{"compound": "Au2NiLa2", "space_group": "C2/m", "system": "(010) slab, film thickness 4.0 Å", "method": "r²SCAN", "density of states within about 0.2 eV of the Fermi energy [states/eV per atom]": 0.723}
{"compound": "Ni5Fe4Mn", "space_group": "P4/m", "system": "(110) slab, film thickness 11.7 Å", "method": "r²SCAN", "surface energy [J m⁻²]": 2.62}
{"compound": "MoW4Ge5Si5", "space_group": "Cm", "system": "neutral V_Ge (next to 2 Ge, 3 Si and 5 W), supercell of 30 atoms", "method": "HSEsol", "density of states within about 0.4 eV of the Fermi energy [states/eV per atom]": 0.287}
{"compound": "Hg3TeSe2", "space_group": "Pm", "method": "GGA-PBEsol", "E_f [eV atom⁻¹]": -0.15}
{"compound": "ε-MoO3", "system": "In_Mo, site fraction 1/8", "method": "HSE", "remark": "doubtful: it includes the strain energy of another functional's geometry", "ΔE_sub [eV]": 7.23}
{"compound": "InNa3P2O8", "space_group": "C2/m", "system": "Si_P, site fraction 1/8", "method": "evGW0@r2SCAN", "remark": "doubtful", "computed largest energy gap near the Fermi level [eV]": 3.317}
{"compound": "YScInN3", "space_group": "Pmmn", "method": "HISS", "remark": "doubtful", "hole effective mass (harmonic mean over directions) [m0]": 0.600}
{"compound": "Zn3SSeTe", "space_group": "Imm2", "method": "TASK", "computed largest energy gap near the Fermi level [eV]": 2.588, "computed occupied-unoccupied gap [eV]": 2.588}
{"compound": "ordered Mg0.875Zn0.125O", "space_group": "Cm", "system": "neutral V_Mg (site 6 of 7), supercell of 32 atoms", "method": "r²SCAN", "total spin magnetic moment of the cell [μ_B]": 2, "maximum local spin moment [μ_B]": 0.524}
{"compound": "Sc4GeAsTe2", "space_group": "P2/m", "system": "Al substituting for As, 1 in 4", "method": "LDA", "remark": "doubtful: it includes the strain energy of another functional's geometry", "ΔE_sub [eV]": 3.33}
{"compound": "Al8In", "space_group": "I4/mmm", "system": "(100) slab, film thickness 4.4 Å", "method": "r²SCAN", "density of states within about 0.2 eV of the Fermi energy [states/eV per atom]": 0.524}
{"compound": "Hf3S5Se", "space_group": "Cm", "method": "r2SCAN+D3(BJ)", "hole effective mass (harmonic mean over directions) [m0]": 0.473}
{"compound": "RhPdO2", "space_group": "R-3m", "system": "(10-10) surface, 4.4 Å film", "lab value": "bulk RhPdO2 (R-3m): band gap 0 eV (metallic, no gap)", "method": "HISS", "computed band gap Eg [eV]": 0.00}
{"compound": "CoFe3Mo", "space_group": "P1", "method": "GGA-PBEsol", "remark": "doubtful: the cell and its end members may not have kept one structure", "enthalpy of mixing ΔH_mix from the I4/m end members MoFe4 and MoCo4 [meV/atom]": 30.89}
{"compound": "Nb10Si6C", "space_group": "P-31m", "system": "neutral V_Nb (site 2 of 3), 34-atom simulation cell, with respect to the elemental phases", "method": "GGA-PBEsol", "defect formation energy [eV]": 1.93}
{"compound": "BaAg2SnSe3Te", "space_group": "P1", "method": "r²SCAN", "computed largest energy gap near the Fermi level [eV]": 0.520, "computed occupied-unoccupied gap [eV]": 0.520}
{"compound": "ScGe", "space_group": "Pnma", "method": "r2SCAN+SOC", "volume per atom [Å³/atom]": 19.0}
{"compound": "ordered BaSe0.5Te0.5", "space_group": "P4/mmm", "system": "(110) slab, film thickness 13.5 Å", "method": "HSE", "CBM depth below vacuum [eV]": 2.29}
{"compound": "Ti2Pt3Zn", "space_group": "C2/m", "system": "(100) surface, 4.1 Å film", "method": "r²SCAN", "workfunction [eV]": 4.15}
{"compound": "NiZrGe", "space_group": "P63mc", "system": "(11-20) slab, film thickness 8.1 Å", "method": "r2SCAN+rVV10", "density of states within about 0.2 eV of the Fermi energy [states/eV per atom]": 0.521}
{"compound": "SnCr2Te4", "space_group": "I41/amd", "system": "neutral Te-on-Cr antisite, 28-atom cell", "method": "AM05", "computed occupied-unoccupied gap [eV]": 0.000}
{"compound": "NbSe2IBr", "space_group": "P-1", "system": "2D slab, layer count 4", "method": "r2SCAN-L", "ionization potential [eV]": 5.19}
{"compound": "Mg4Ca3", "space_group": "P63/m", "system": "(0001) slab, film thickness 13.6 Å", "method": "r²SCAN", "workfunction [eV]": 3.17}
{"compound": "SrMg5Se2S4", "space_group": "C2", "method": "GGA-PBEsol", "hole effective mass (harmonic mean over directions) [m0]": 0.479, "enthalpy of mixing ΔH_mix from the C2/m end members SrMg5Se6 and SrMg5S6 [meV/atom]": 10.03}
{"compound": "Al3Ga3P5As", "space_group": "P2", "system": "neutral As_P (site 3 of 3), 24-atom simulation cell, with respect to the elemental phases", "method": "r²SCAN", "defect formation energy [eV]": 0.23}
{"compound": "In2Se", "system": "(001)-oriented film, thickness t ≈ 9 Å", "method": "r²SCAN", "density of states within about 0.2 eV of the Fermi energy [states/eV per atom]": 0.378}
{"compound": "Fr4OCl2", "space_group": "I4/mmm", "system": "(100) slab, film thickness 11.6 Å", "method": "r²SCAN", "computed band gap Eg [eV]": 0.98}
{"compound": "SnSb2Te4", "space_group": "R-3m", "system": "Hf_Sb, site fraction 1/8", "method": "HSE", "computed largest energy gap near the Fermi level [eV]": 0.770, "computed occupied-unoccupied gap [eV]": 0.000}
{"compound": "CuYS2", "space_group": "P3m1", "system": "(11-20) slab, film thickness 3.9 Å", "method": "MS1", "CBM depth below vacuum [eV]": 2.60}
{"compound": "Hf2TiMoN2", "space_group": "Amm2", "method": "MS-PBEl", "density of states within about 0.4 eV of the Fermi energy [states/eV per atom]": 0.510}
{"compound": "Pb3Ba5O8", "space_group": "I4mm", "method": "r2SCAN+D3(BJ)", "remark": "doubtful", "hole effective mass (harmonic mean over directions) [m0]": 1.156}
{"compound": "InBa3Sb2O9", "space_group": "P-3m1", "system": "neutral V_O (next to 1 In and 1 Sb), supercell of 45 atoms", "method": "r²SCAN", "mean outward displacement of first-shell atoms from the defect site [angstrom]": -0.092, "maximum host-atom displacement [angstrom]": 0.445}